First-principles data

r2SCAN gives monoclinic LiSnMoF6 (Cm) a total magnetic moment per atom of 0.00 μB per atom. r2SCAN predicts that Cr5ReSi2 (P-4m2) has a B0 of 179 GPa. r2SCAN predicts that hexagonal LuFeBe4 (P-6m2) has an enthalpy of formation of -0.09 eV/atom. r2SCAN with independent particles and HSE06's gap, at long wavelengths gives monoclinic zinc disulfate (ZnS2O7) (P2_1) (gap: HSE06, wavelength: 589, thickness: 500) a static refractive index in the independent-particle approximation of 1.60 and an independent-particle birefringence Δn in the long-wavelength limit of 0.012. r2SCAN gives hexagonal BaAgSn (P6_3/mmc) a calculated density of 6.12 g/cm^3, a crystal binding energy relative to isolated atoms of 3.25 eV/atom and a total density of states (TDOS) at EF of 1.01 per eV per atom. r2SCAN+U predicts that double perovskite Ba2NiMoO6 has an enthalpy of formation of -2.49 eV/atom. PBE predicts that trigonal NaAlI2Cl2 (P3_121) has a theoretical energy band gap of 3.78 eV. r2SCAN+rVV10 gives monoclinic Cu2SeS3 (P2_1/m) an enthalpy of formation of -0.13 eV/atom. G0W0@r2SCAN, before the exciton predicts that tetragonal CsScS2 (I-42d) has a theoretical G0W0 band gap without excitonic effects of 4.90 eV. Experiment gives Ba3MgNb2O9 (P-3m1) a volume of 13.65 Å³/atom (diffraction). r2SCAN predicts that 1:2 ordered perovskite barium magnesium niobate has a mean atomic volume of 13.7 Å³ per atom. r2SCAN gives Rb2NaVO4 (I-4) a mean atomic volume of 18.0 Å³ per atom. r2SCAN gives hexagonal Zr5CuSb3 (P6_3/mcm) a mean atomic volume of 20.8 Å³ per atom.